CaAuGa6 [P4/mmm]
functional: LDA
remark: doubtful: the k-mesh, or the interpolation on it, may be too coarse
density of states N(E) averaged over approximately EF ± 0.2 eV: 0.301 states/eV per atom

Sc5RhPd4 [P4/mmm]
functional: PBEsol
density of states N(E) averaged over approximately EF ± 0.2 eV: 0.627 states/eV per atom

MoPSb [Cmc21]
functional: LDA
density of states N(E) averaged over approximately EF ± 0.2 eV: 0.233 states/eV per atom

InSb [C2/m]
functional: PBEsol+D3
density of states N(E) averaged over approximately EF ± 0.2 eV: 0.527 states/eV per atom
mean Fermi velocity ⟨vF⟩: 11.45 10⁵ m/s

Fe3Pd3Mn2 [Pmmm]
functional: LDA
remark: not the ground state
density of states N(E) averaged over approximately EF ± 0.2 eV: 1.229 states/eV per atom
electron spin polarization in an energy window around EF: -41.16 %
largest on-site spin moment: 3.180 μB

AlB2-type CrB2 [P6/mmm], +1.5% biaxial strain in the (0001) plane
functional: BEEF-vdW
density of states N(E) averaged over approximately EF ± 0.2 eV: 0.729 states/eV per atom
mean Fermi velocity ⟨vF⟩: 2.864 10⁵ m/s
electron spin polarization in an energy window around EF: 50.89 %
largest on-site spin moment: 1.502 μB
experiment: CrB2 (P6/mmm): ordered moment = 0.5 μB (for Cr, in a cycloidal order, by neutron scattering, on a very thin sample)

BaAuP [P-6m2], +1.5% uniaxial strain along [0001], other dimensions held
functional: LDA
density of states N(E) averaged over approximately EF ± 0.2 eV: 0.172 states/eV per atom
E_strain: 1.839 meV atom⁻¹
uniaxial stress (+ tensile, − compressive): 1.444 GPa

TiBi [Pm-3m]
functional: r2SCAN
density of states N(E) averaged over approximately EF ± 0.2 eV: 1.323 states/eV per atom
mean Fermi velocity ⟨vF⟩: 3.520 10⁵ m/s

BaPb3 [Pm-3m]
functional: HSE06
remark: doubtful
density of states N(E) averaged over approximately EF ± 0.2 eV: 0.190 states/eV per atom
mean Fermi velocity ⟨vF⟩: 6.064 10⁵ m/s

Ag5Si [Amm2], +1% uniaxial strain along [100]
functional: LDA
density of states N(E) averaged over approximately EF ± 0.2 eV: 0.312 states/eV per atom

CoCuAl2 [I4/mmm], +1% uniaxial strain along [110]
functional: PBEsol
density of states N(E) averaged over approximately EF ± 0.2 eV: 0.480 states/eV per atom
E_strain: 0.438 meV atom⁻¹
uniaxial stress (+ tensile, − compressive): 1.121 GPa

ordered Zr0.5Ti0.5Te2 [P2/m], +1% uniaxial strain along [001]
functional: HSE06+D3(BJ)
density of states N(E) averaged over approximately EF ± 0.2 eV: 0.195 states/eV per atom

Ti2NbCo3 [Amm2]
functional: PBEsol
density of states N(E) averaged over approximately EF ± 0.2 eV: 1.321 states/eV per atom
electron spin polarization in an energy window around EF: -28.49 %
largest on-site spin moment: 1.121 μB

TiCoGa2 [Cmcm], on the lattice of ZrCoGa2
functional: PBEsol
density of states N(E) averaged over approximately EF ± 0.2 eV: 0.603 states/eV per atom
VRH shear modulus G: 48.48 GPa
VRH-averaged elastic modulus E: 125.2 GPa
Poisson's ratio (Hill): 0.291
aggregate compressional wave velocity VP: 4.903 km/s
aggregate shear-wave velocity VS: 2.661 km/s

Mn2CrGeS6 [R3], +4.5% uniaxial strain along [0001], other dimensions held
functional: PBEsol
density of states N(E) averaged over approximately EF ± 0.2 eV: 0.663 states/eV per atom
electron spin polarization in an energy window around EF: -38.78 %
largest on-site spin moment: 2.445 μB
E_strain: 14.41 meV atom⁻¹
uniaxial stress (+ tensile, − compressive): 5.016 GPa

Cs4PtO4 [C2/m], +1.5% biaxial strain in the (001) plane
functional: r2SCAN
density of states N(E) averaged over approximately EF ± 0.2 eV: 1.267 states/eV per atom
E_strain: 2.201 meV atom⁻¹
mean biaxial stress (tension positive): 0.953 GPa

Cs2NaZnF6 [Fm-3m], -1% biaxial strain in the (111) plane
functional: HSE03+SOC
remark: doubtful: the average over energy may be far from the value at the Fermi level itself, and can even change the other way
density of states N(E) averaged over approximately EF ± 0.2 eV: 0.867 states/eV per atom

Zr4HfSiN2 [P-6m2]
functional: LDA
density of states N(E) averaged over approximately EF ± 0.2 eV: 0.600 states/eV per atom

Hf4Ga2GeC [P-3m1]
functional: HSE06
density of states N(E) averaged over approximately EF ± 0.2 eV: 0.443 states/eV per atom

Nb3Ni4 [I4/mmm]
functional: BLYP
density of states N(E) averaged over approximately EF ± 0.2 eV: 0.736 states/eV per atom

AlMoN2 [Pmma]
functional: PBEsol
density of states N(E) averaged over approximately EF ± 0.2 eV: 0.326 states/eV per atom

LaSnAgN [Cmcm]
functional: PBEsol
density of states N(E) averaged over approximately EF ± 0.2 eV: 0.486 states/eV per atom

ZrVS3Se [Pm]
functional: r2SCAN
density of states N(E) averaged over approximately EF ± 0.2 eV: 0.322 states/eV per atom
electron spin polarization in an energy window around EF: 80.98 %
largest on-site spin moment: 1.248 μB

Mo2CrN [P63/mmc]
functional: PBEsol
density of states N(E) averaged over approximately EF ± 0.2 eV: 1.067 states/eV per atom
electron spin polarization in an energy window around EF: -12.35 %
largest on-site spin moment: 1.002 μB